Calculated properties

tetragonal CuAgAsO4 (space group I-4, No. 82), +1.5% shear strain between [100] and [001] by r2SCAN+D3(BJ) => largest local spin magnetic moment μ_spin 0.655 μ_B, E_strained − E_unstrained 0.207 meV per atom, σ_shear 0.336 GPa
NiSnO3 (space group R-3) by B3LYP => largest local spin magnetic moment μ_spin 1.729 μ_B
monoclinic VNi2PO7 (space group Cm, No. 8) by OFR2 => largest local spin magnetic moment μ_spin 1.624 μ_B
spinel Ni2GeO4, -1% biaxial strain in the (001) plane by PBEsol => largest local spin magnetic moment μ_spin 1.560 μ_B, E_strained − E_unstrained 1.872 meV per atom, mean in-plane normal stress in the tension-positive convention -3.089 GPa [observed: unstrained Ni2GeO4 (spinel, Fd-3m): ordered moment 2.2 μB (for Ni, neutron diffraction)]
trigonal Mn4CdMgTe6 (space group P3m1, No. 156) by HSEsol (remark: not the ground state) => largest local spin magnetic moment μ_spin 4.550 μ_B
BaMoPO6 (space group P312) by r2SCAN (remark: not the ground state) => largest local spin magnetic moment μ_spin 0.613 μ_B
rhombohedral MoLi2NaF6 (space group R-3, No. 148) by PBEsol+SOC => largest local spin magnetic moment μ_spin 2.534 μ_B, largest absolute orbital contribution to an atom's magnetic moment 0.070 μ_B
trigonal CuSrO6I (space group P312, No. 149), +1.5% uniaxial strain along [1-100] by PBEsol+SOC => largest local spin magnetic moment μ_spin 0.870 μ_B, largest absolute orbital contribution to an atom's magnetic moment 0.073 μ_B
orthorhombic CuSiSO2 (space group Pmc21, No. 26), at 1 GPa by rMS-RPBEl (remark: doubtful: the k-mesh, or the interpolation on it, may be too coarse) => largest local spin magnetic moment μ_spin 0.261 μ_B
trigonal CuAcTeO6 (space group P312, No. 149), +3.6% shear strain between [11-20] and [0001] by HSE06 => largest local spin magnetic moment μ_spin 1.105 μ_B, E_strained − E_unstrained 3.496 meV per atom, σ_shear 2.296 GPa
defect chalcopyrite Ga2MnSe4 by v2-sregTM => largest local spin magnetic moment μ_spin 4.312 μ_B [observed: ordered moment 4.8 μB (for Mn, neutron powder diffraction at 4.2 and 3 K)]
LiFeBr4 (space group I-4) by LAK => largest local spin magnetic moment μ_spin 3.888 μ_B